Calculated properties

At the DFT (PBEsol) level, RbAu3AsI in P3m1, no. 156 shows a formation energy from the elements of -0.24 eV atom⁻¹. At the DFT (PBEsol) level, GeBi2Te4 in I-4m2 shows a formation energy from the elements of -0.05 eV atom⁻¹. In the lab, GeBi2Te4 (alloy, R-3m) shows a formation enthalpy of -114 kJ/mol (quantitative DTA).